First-principles data

DFT-LDA gives monoclinic ordered Si2.5Ge0.5Sb4 [Cc, No. 9] a theoretical E_g of 0.00 eV. DFT (PBE) predicts that orthorhombic ordered Si0.5Ge0.5 [Pmm2, No. 25] (ε_biax = +0.8% in the (001) plane) (remark: without LO-TO splitting) has a top zone-centre optical mode of 452 cm-1. Experiment gives Si0.5Ge0.5 (diamond-type random alloy, Fd-3m) a highest zone-centre phonon of 490 cm⁻¹ (film, 300 K, Raman scattering). DFT (PBEsol) predicts that monoclinic ordered In0.6Al0.4As [Cm, No. 8] (ε_biax = +0.75% in the (001) plane) has a cell volume per atom of 26.1 A^3/atom. DFT (PBE) gives orthorhombic CrNbS4 [Cmmm, No. 65] (uniaxial [001] strain of +2%) a mean density of states in a window of roughly ±0.2 eV centred on E_F of 0.424 states/eV per atom, a spin polarization P close to the Fermi level of 48.40 % and a highest spin moment of any atom of 2.701 Bohr magnetons. r2SCAN0 predicts that orthorhombic ordered Ge0.5Si0.5O2 [Cmmm, No. 65] (uniaxial strain ∥ [010]: +3%, transverse dimensions constant) (remark: doubtful: it includes the strain energy of another functional's geometry) has a strain energy per atom of 25.40 meV/atom. r2SCAN meta-GGA predicts that Ti3V2N5 [R-3m] (at 20 GPa) has a lattice parameter a of 2.909 Å, a unit cell dimension c of 35.44 Å, a density of 6.053 g/cm3, a ⟨d_NN⟩ of 2.047 Å, a shortest N nearest-neighbour distance of 2.036 Å and a distance from nitrogen to the furthest atom in its first coordination sphere of 2.077 Å. SevenNet-0 (machine-learned potential) predicts that Pb2BiNbO6 [Pmm2] has a formation energy of -1.65 eV/atom. rVV10 gives tetragonal SnMgO2 [P4mm, No. 99] a second-order elastic constant C11 of 100.9 GPa, a second-order elastic constant C12 of 76.43 GPa, a second-order elastic constant C13 of 9.04 GPa, a second-order elastic constant C33 of 18.50 GPa and a second-order elastic constant C44 of -4.64 GPa. DFT (PBE) gives monoclinic TaVO5 [Cm, No. 8] (uniaxial [100] strain of +1.5%) a theoretical lowest direct bandgap of 1.722 eV. DFT (PBEsol) predicts that monoclinic PdIn4 [C2/m, No. 12] has a cell volume per atom of 22.5 A^3/atom. DFT (PBEsol) predicts that trigonal Pt2NiCuAl5 [P3m1, No. 156] (uniaxial [0001] strain of +0.75%) has a strain averaged over the two transverse directions of -0.331 %. MACE-MPA-0 (machine-learned potential) predicts that hexagonal YScH6O6 [P-6, No. 174] has a softest optical mode frequency at q = 0 (negative if unstable) of 73.60 cm-1. DFT (PBEsol) gives a two-dimensional (2D) nanosheet of ZrTiSnS6 a theoretical E_g of 0.73 eV. DFT (PBE) gives orthorhombic LaFe2NiIn6 [Pmmn, No. 59] a formation energy of -0.16 eV/atom. optB88-vdW gives monoclinic ordered TiSSe0.25Te0.75 [Pm, No. 6] (fixed Mo4S4SeTe3 cell) a theoretical E_g of 0.00 eV. DFT (PBEsol) predicts that TiRuIrAl [P4mm] (at 3 GPa) has a ΔV/V of -1.203 %. DFT (PBE) gives RuFe3C4 [R3] (+2.25% shear strain between [11-20] and [1-100]) a theoretical E_g of 0.20 eV. SevenNet-l3i5 (machine-learned potential) gives Sc2In3AlN6 [Pm] (+2% uniaxial strain along [100], other dimensions held) a strain energy per atom of 3.883 meV/atom and an axial stress under uniaxial loading (tensile positive) of 3.141 GPa. HSE06 hybrid DFT predicts that a two-dimensional (2D) nanosheet of GeSSe (under an in-plane biaxial strain of -1.5%) (remark: doubtful: the k-mesh, or the interpolation on it, may be too coarse) has a theoretical lowest direct bandgap of 1.338 eV. rev-vdW-DF2 predicts that trigonal TiPt2Se6 [P-3m1, No. 164] (ε_biax = +2.4% in the (0001) plane) has a mean density of states in a window of roughly ±0.2 eV centred on E_F of 0.294 states/eV per atom. DFT (PBE) gives monoclinic LiMnO2 [P2/c, No. 13] (at 6 GPa) a lattice parameter a of 2.780 Å, a unit-cell edge length b of 5.659 Å, a unit cell dimension c of 5.307 Å, a density of 4.386 g/cm3, a ⟨d_NN⟩ of 1.935 Å and a shortest Li nearest-neighbour distance of 2.011 Å. As measured, LiMnO2 (orthorhombic, Pmmn) at ambient pressure has a density of 4.2 g/cm³. DFT (PBE) predicts that rhombohedral Li2HfWO6 [R3, No. 146] (uniaxial strain ∥ [0001]: +3.6%, transverse dimensions constant) has a ⟨d_NN⟩ of 1.979 Å, a shortest Hf nearest-neighbour distance of 2.013 Å and a distance from hafnium to the furthest atom in its first coordination sphere of 2.208 Å. MACE-MPA-0 (machine-learned potential) predicts that tetragonal CaLaScO4 [I4mm, No. 107] (remark: without LO-TO splitting) has a top zone-centre optical mode of 627 cm-1. DFT (PBEsol) predicts that tetragonal Na2Zn2CSe [P4mm, No. 99] has a compression modulus of 29 GPa. r2SCAN meta-GGA gives orthorhombic ScAgSTe [Pmm2, No. 25] a formation energy of -1.06 eV/atom. MACE-MPA-0 (machine-learned potential) gives monoclinic ordered In0.375Ga0.625N [Pm, No. 6] a Debye temperature Θ_D from the average sound velocity of 471.1 K. DFT (PBE) gives monoclinic InGaS3 [C2/m, No. 12] (ε_biax = -2% in the (100) plane) a strain energy per atom of 3.166 meV/atom and an average in-plane stress (tensile positive) of -1.121 GPa. DFT (PBE) gives wurtzite ZnTe [P63mc] a density of 5.472 g/cm3, a ⟨d_NN⟩ of 2.668 Å, a lattice parameter a of 4.348 Å, a unit cell dimension c of 7.153 Å and a shortest Zn–X distance (X any atom) of 2.668 Å. Experimentally, ZnTe (P63mc) has a = 4.31, c = 7.09 Å (hexagonal high-temperature form, high-temperature form, above 430 C). Experimentally, ZnTe (cubic, F-43m) has a density of 5.636 g/cm³ (single crystal, 298 K). DFT (PBEsol) predicts that trigonal ZrMoN2 [P-3m1, No. 164] has a mean density of states in a window of roughly ±0.2 eV centred on E_F of 0.308 states/eV per atom. PET-OMAD-S (machine-learned potential) predicts that rhombohedral LiGeSi [R3m, No. 160] has a compression modulus of 34 GPa. PET-OMAD-S (machine-learned potential) gives cubic ordered Ba0.5Sr0.5TiO3 [Fm-3m, No. 225] ((001) biaxial strain, ε_∥ = -4.5%, ε_⊥ = 0) a strain energy per atom of 74.52 meV/atom and an average in-plane stress (tensile positive) of -24.77 GPa. DFT (PBE) gives Fe3Co3Ga2C [P4mm] a formation energy of -0.11 eV/atom.